formula & symmetry & system & observed & theory & result \\
\hline
GeClF & Pnma & - & - & Meep, on r2SCAN with the gap of HSE06 & ER of the wire-grid polarizer (WGP) at 193 nm 33.9 dB; transmission of the wire grid at 193 nm 29 % \\
Sc3B3N & C2/m & spin-orbit: if heavy & - & r²SCAN & r2SCAN resistivity of a square wire of width 8 nm at room temperature, including any spin-orbit correction 58.9 μΩ·cm \\
NaAgTa2N4 & P-3m1 & - & - & HSE06, of the electrons alone, at long wavelengths & double refraction 0.771; refraction index 2.851 \\
CuTa2O6 & P2_1/c & - & - & r²SCAN & volume per atom 11.4 Å^3/atom \\
BeZnSn2As4 & I-4 & - & - & r²SCAN & κL along the highest-κ direction at room temperature (r2SCAN, BTE) 19.27 W m-1 K-1 \\
Cs2Ni2W3O12 & P2_13 & temperature: 300 & - & Boltzmann equation in r2SCAN+U & mode-averaged phonon linewidth normalized by frequency at room temperature in r2SCAN with a Hubbard U correction 6.0 %; r2SCAN+U coherence fraction κC/(κP + κC) at room temperature 61 % \\
TiO & P-62m & - & TiO (phase not stated): density = 4.95 g/cm³ (298 K), cohesive energy = 1238.8 kJ/mol (enthalpy of atomisation at 298.15 K) & r²SCAN & density 5.17 g/cm³; energy relative to competing phases -70 meV/atom; atomization energy per atom 6.57 eV per atom; DOS at the Fermi level 0.09 per eV per atom \\
Pt5BeSi2 & P4/nmm & - & - & r²SCAN & computed E_gap 0.00 eV \\
KHg & P-1 & - & - & phonons alone in PBEsol, at 300 K & electron mean free path at room temperature 8.4 nm \\
ordered Sr3.5Ca0.5IrO6 & R32 & - & - & HSE06 & computed min. direct gap 1.43 eV \\
CdAlSiAs3 & Cm & - & - & HSE06 & computed E_gap 0.67 eV \\
BaSn3S4 & R3 & - & - & r2SCAN+rVV10 & net spin moment 0.00 μ_B/atom \\
Ni4GaGe3 & Pmc2_1 & - & - & r²SCAN & volume per atom 13.2 Å^3/atom \\
rock-salt BaTe & Fm-3m & - & formation enthalpy = -1.4 eV/atom (298 K) & r2SCAN+rVV10 & ΔHf -2.11 eV per atom \\
GeAs2S & Pmn2_1 & (011) surface plane & - & r2SCAN+rVV10 & surface energy 0.57 J m⁻² \\
Ni6SiO8 & Fm-3m & - & - & r2SCAN+U & density 5.94 g/cm³; energy relative to competing phases 15 meV/atom \\
Cr3O4 & I4_1/amd & - & - & r2SCAN+U & G 73 GPa; E 191 GPa \\
Li16Cu5Al11 & F-43m & - & - & r2SCAN, from the optical spectrum & Drude plasma energy ħω_p 4.62 eV \\
C2H6B2F2 & P-1 & (02-1) surface plane & - & r2SCAN+D4 & surface energy 0.09 J m⁻² \\
MgAl3As3Te & Pmn2_1 & - & - & r²SCAN & density 3.74 g/cm³; energy relative to competing phases 84 meV/atom; atomization energy per atom 3.57 eV per atom \\
cubic Sc2O3 & - & - & optical gap = 5.65 eV (polycrystal, Tauc analysis of the UV absorption edge) & r2SCAN0 & computed E_gap 6.88 eV \\
changchengite (BiIrS) & - & - & - & HSE06 & computed min. direct gap 1.77 eV; computed electronic band gap Eg with SOC included 1.23 eV \\
TlTe & Fm-3m & - & TlTe (I4/mcm): volume = 32.37 Å³/atom (diffraction) & r²SCAN & volume per atom 32.6 Å^3/atom \\
PtGeIr2S4 & Cc & - & - & r²SCAN & G 82 GPa; E 210 GPa \\